Simulation summary

3C-SiC (F-43m, No. 216), under biaxial strain of +3% in the (110) plane by LDA => volume 10.6 Å³ per atom; vs experimental value: unstrained SiC (F-43m): volume = 10.35 Å³/atom (diffraction)
tetragonal Na₂Li (I4/mcm, No. 140) by optB88-vdW => volume 31.4 Å³ per atom
hexagonal TiNbN₂ (P-6m2, No. 187) by LDA => volume 9.9 Å³ per atom
monoclinic B₂NP (Cm, No. 8), uniaxial strain ∥ [010]: -0.75% by LDA => volume 9.5 Å³ per atom
hcp Sc (P63/mmc) by r2SCAN => volume 24.9 Å³ per atom; vs experimental value: volume = 25.00 Å³/atom (diffraction)
rhombohedral Sb, pressurized to 2 GPa by PBE+D3(BJ) => volume 29.2 Å³ per atom; vs experimental value: Sb (R-3m) at ambient pressure: volume = 30.21 Å³/atom (299 K, diffraction)
MgO by rev-vdW-DF2 => volume 9.5 Å³ per atom; vs experimental value: volume = 9.34 Å³/atom (diffraction)
TaWCo6 (P-6m2) by EAM (force field) => volume 12.2 Å³ per atom